We ran rev-vdW-DF2 on Ge3Si3N8 (space group Pm, #6) (under uniaxial strain of +0.5% in the [001] direction) and found that its calculated smallest direct gap is 3.174 eV. When LaYAl2O6 (space group I-42m, #121) (under uniaxial strain of +2.4% in the [110] direction) is calculated with PBE0@PBE, the calculated smallest direct gap is 6.222 eV. In experiments on FeB (Pnma), a = 5.501, b = 2.948, c = 4.06 Å (powder X-ray diffraction, on the paper's own axes). In experiments on unstrained FeB (Pnma), the density is 6.75 g/cm³. We ran PBEsol on FeB (space group Pnma, #62) (under uniaxial strain of -0.5% in the [001] direction) and found that its a-axis lattice constant is 5.324 angstrom, its unit cell dimension b is 2.945 angstrom, its c-axis lattice parameter is 3.938 angstrom, its mass density is 7.171 g/cm3, its mean nearest-neighbour distance is 1.952 angstrom and its minimum first-shell distance around Fe is 2.111 angstrom. We ran optB88-vdW on HfW3S4O4 (space group Cmmm, #65) and found that its DOS within ~0.4 eV of EF is 0.402 states/eV per atom. We ran PBE on HfSSe (space group R3m, #160) (remark: doubtful: differences from other cells or methods may come from unequal k-meshes, smearings or other settings) and found that its Voigt–Reuss–Hill shear modulus is 26.70 GPa, its Hill-averaged Young's modulus is 65.44 GPa, its elastic constant C11 is 80.46 GPa, its elastic constant C12 is 22.23 GPa, its elastic constant C13 is 17.39 GPa and its elastic constant C33 is 82.58 GPa. When WMo3Se3Te5 (space group P3m1, #156) (shear strain of +2.25% between the [1-100] and [0001] directions) is calculated with LDA (remark: doubtful), the hole effective mass (harmonic mean over directions) is 2.370 mₑ. Measurements on unstrained TiO2 (anatase, I41/amd) find an electron mass of 1 m_e (single crystal). When TiO2 (space group P3121) (-1% uniaxial strain along [0001]) is calculated with LDA, the average electron effective mass is 1.16 mₑ. When ScCu2GaO4 (space group P-3m1) (-0.8% uniaxial strain along [0001]) is calculated with PBE+U, the E(ε) − E(0) is 0.865 meV/atom and the longitudinal stress in uniaxial tension (+) or compression (−) is -2.653 GPa. We ran PBE+D3(BJ) on W2Mo2S3Se5 (space group P3m1, #156) ((0001) biaxial strain, ε = -1.5%) and found that its cell volume per atom is 18.3 Å³ per atom. When Zr2GeSiO8 (space group I-4, #82) is calculated with HSE06@PBE, the calculated smallest direct gap is 6.371 eV. We ran Tersoff (force field) on Ge3Si (space group P-3m1, #164) (+1.6% strain along [0001], no Poisson relaxation) and found that its E(ε) − E(0) is 2.930 meV/atom and its longitudinal stress in uniaxial tension (+) or compression (−) is 2.642 GPa. When TiCoSi (space group Pnma, #62) is calculated with PBEsol, the cell volume per atom is 12.6 Å³ per atom. In the lab, SnO (P4/nmm) shows a = 3.799, c = 4.841 Å (tetragonal, PbO type, X-ray powder diffraction) and a density of 6.25 g/cm³ (tetragonal, PbO (red) type). We ran PBE+D3(BJ) on alpha-SnO and found that its a-axis lattice constant is 3.838 angstrom, its c-axis lattice parameter is 4.748 angstrom, its mass density is 6.397 g/cm3, its mean nearest-neighbour distance is 2.243 angstrom, its minimum first-shell distance around O is 2.243 angstrom and its maximum distance from O to its first-shell neighbors is 2.243 angstrom. We ran SCAN on In3GaO6 (space group R3, #146) and found that its average electron effective mass is 0.19 mₑ. We ran PBEsol on RuGe (space group Pnma, #62) and found that its DOS within ~0.2 eV of EF is 0.792 states/eV per atom. We ran PET-MAD-S 1.6 (machine-learned potential) on GeSi7 (space group I-42m) and found that its elastic constant C44 is 66.84 GPa, its Hill-averaged Poisson ratio is 0.237, its HV (empirical estimate) is 8.165 GPa, its polycrystalline longitudinal sound velocity is 7.581 km s⁻¹, its speed of sound (shear waves, polycrystal) is 4.450 km s⁻¹ and its Debye characteristic temperature from elastic data is 536.9 K. We ran PBE0 on In5GaP6 (space group P-4m2, #115) and found that its calculated Eg is 2.22 eV. We ran SevenNet-l3i5 (machine-learned potential) on Mg2Cu2S3Se (space group P3m1, #156) and found that its lowest ω_opt(Γ) (< 0 if imaginary) is 41.41 cm^-1. When Zr4InAlN2 (space group P-6m2, #187) ((0001) biaxial strain, ε = +2%) is calculated with SCAN, the DOS within ~0.2 eV of EF is 0.376 states/eV per atom. We ran PBE on BaMnZn2 (space group P4/mmm, #123) (non-spin-polarized) and found that its cell volume per atom is 19.9 Å³ per atom. When unstrained SiC (4H, P63mc) is measured, the static permittivity is 9.7 (300 K). When 4H-SiC (space group P63mc) (-1.5% biaxial strain in the (0001) plane) is calculated with PBE, the low-frequency dielectric constant is 10.4. Measurements on Cs3Bi (Fm-3m) find a band gap of 0.55 eV (β). We ran HSE06 on Cs3Bi (space group Fm-3m) and found that its calculated Eg is 0.97 eV. We ran PET-OMat-S (machine-learned potential) on SnPbSi4Ge6 (space group Pm, #6) ((010) biaxial strain, ε = -4.5%) and found that its E(ε) − E(0) is 42.47 meV/atom and its average in-plane normal stress (+ tensile, − compressive) is -6.181 GPa. When ZnSnCl6 (space group R-3, #148) is calculated with PBE, the lowest ω_opt(Γ) (< 0 if imaginary) is 48.25 cm^-1, the mean clamped-ion dielectric constant is 4.299 and the polarization-averaged long-wavelength refractive index is 2.073.